Computed values

- B1 barium monoselenide, (110) face, 11.6 Å film: HSE06@PBE computed electronic band gap 2.4 eV; vs observed: bulk BaSe (Fm-3m): band gap = 3.58 eV